Computed values

| Crystal | Space group | Case | Functional | Theoretical band gap E_g [eV] | experiment |
|---|---|---|---|---|---|
| Pb5SeTe4(11-20) surface | R-3m | 4.5 Å slab | PBE | 1.2 | - |
| AlIn2NP2(11-20) surface | P3m1 | 5.8 Å slab | PBEsol+D3(BJ) | 0.6 | - |
| HgZnSSe | P3m1 | (11-20) surface, 6.1 Å film | HSE06@PBE | 2.6 | - |
| MgZnTe2 | P3m1 | - | GLLB-SC | 2.2 | - |
| ClLi4P(11-20) surface | R-3m | 10.5 Å slab | PBE | 1.3 | - |
| AlGaIn2P4 | Pmm2 | - | PBE | 1.2 | Al0.25Ga0.25In0.5P (alloy, F-43m): band gap 2.25 eV (disordered alloy, at direct-indirect crossover composition) |
| Ba2O4Sn | I4/mmm | - | HSE06@PBE | 4.0 | - |
| GeO4Sn(010) surface | Cmmm | 6.6 Å slab | PBE0@PBE | 3.6 | - |
| Cd2MgTe3(11-20) surface | P3m1 | 9.3 Å slab | HSE06@PBE | 2.3 | - |
| CdZnSeTe | R3m | - | r²SCAN | 1.3 | - |
| Cd2SSe | P-4m2 | - | PBE0 | 2.3 | - |
| Co2Fe2Ni(001) surface | C2/m | 16.4 Å slab | PBE | 0.0 | - |
| Ge2S5Sc2 | P-3m1 | atomically thin sheet, 2L | rev-vdW-DF2 | 1.0 | - |
| AlAs2In2P(010) surface | Cm | 8.3 Å slab | HSE06 | 1.9 | - |
| FLi2MnO2(010) surface | Cc | 13.1 Å slab | PBEsol | 0.3 | - |
| AlInP2(100) surface | P-4m2 | 14.0 Å slab | HSE06@PBE | 1.7 | In0.5Al0.5P (zincblende random alloy, F-43m): smallest direct gap 2.6 eV (film, low-temperature optical absorption) |